Computed values

[r2SCAN meta-GGA] orthorhombic Al₃SiCN₃ in Pmn2₁: volume = 10 Å³ per atom
[r2SCAN meta-GGA] Mg2Au in P4/nmm, (100) surface: surface energy = 0.8 J/m²
[r2SCAN meta-GGA] Fe2Pd in I4/mmm: energy of formation = 0.0 eV per atom
[r2SCAN meta-GGA] orthorhombic NaSrLaZn₃O₆ in P2₁2₁2₁: density = 5.66 g/cm³, energy above competing phases = 26 meV/atom, cohesive energy = 4.61 eV/atom
[r2SCAN meta-GGA] KNaLiAs in R3m: density = 2.30 g/cm³, energy above competing phases = 55 meV/atom, cohesive energy = 2.16 eV/atom
[r2SCAN meta-GGA] hexagonal BaGaC₃ in P6/mmm: bulk modulus = 101 GPa
[r2SCAN meta-GGA] Ta3Re in P4/mmm: net moment = 0.0 μB per atom
[r²SCAN+rVV10] trigonal Ca₂PtInGaAs₃ in P3̄m1, (0001) slab: work function = 4.6 eV
[r²SCAN+rVV10] trigonal NiS₂ in P3̄m1: volume = 16 Å³ per atom [experiment: NiS2 (Pa-3): volume 15.32 Å³/atom (295 K, diffraction)]
[r²SCAN+rVV10] orthorhombic BiMg₂VO₆ in Pnma: computed band gap = 3.7 eV
[r2SCAN meta-GGA] U2V2C3 in C2/m: density = 11.45 g/cm³, energy above competing phases = 39 meV/atom, cohesive energy = 6.60 eV/atom, states at Fermi level = 0.84 per eV per atom
[derived from AMSET without the carriers' screening of phonons (r²SCAN's bands fitted to HSE06's, with spin-orbit coupling), and from the phonons' Boltzmann equation (r²SCAN+rVV10)] tetragonal ordered In₀.₂₅Ga₀.₂₅Al₀.₅Sb in I4̄, temperature: 300: peak figure of merit with electrons at 900 K for the lattice scaled from 300 K = 0.61
[r2SCAN meta-GGA] hexagonal ordered TbNi₃In₀.₅Al₄.₅ in P6/mmm: density = 6.17 g/cm³, energy above competing phases = 24 meV/atom, states at Fermi level = 0.36 per eV per atom
[r2SCAN meta-GGA] Sr2Bi2ZnTi3O12 in C2, (110) surface (remark: may be polar): surface energy = 1.4 J/m²
[r2SCAN meta-GGA] monoclinic Be₃GePN₅ in P2₁, temperature: 300: lattice thermal conductivity in its best direction at 300 K by the Boltzmann equation in r2SCAN = 68.19 W/(m K), mean lattice thermal conductivity with one isotope of each element at 300 K by the Boltzmann equation in r2SCAN = 62.12 W/(m K), share of the heat-carrying phonons' scattering that is by four-phonon collisions at 300 K by the Boltzmann equation in r2SCAN = 1.3 %, free path beyond which half of the heat is carried at 300 K by the Boltzmann equation in r2SCAN = 251.3 nm, lattice thermal conductivity along a at 300 K by the Boltzmann equation in r2SCAN = 57.94 W/(m K), lattice thermal conductivity along b at 300 K by the Boltzmann equation in r2SCAN = 68.19 W/(m K)
[Boltzmann equation in r²SCAN] monoclinic Mg₂IrTcO₆ in P2₁/c, temperature: 300: mean width of the phonons, as a share of their frequency, at 300 K by the Boltzmann equation in r2SCAN = 3.10 %, share of the lattice thermal conductivity that is tunnelling between modes at 300 K by the Boltzmann equation in r2SCAN = 16.48 %